Simulation summary

HfO2 (space group Pbcn); DD-RSH-CAM with spin-orbit coupling; theoretical band gap 7.66 eV [experimental value: HfO2 (P21/c): band gap = 5.9 eV]
ferroelectric LiNbO3 (space group #161); DD-r²SCANH with spin-orbit coupling; theoretical band gap 5.67 eV [experimental value: band gap = 4.0 eV (approximate)]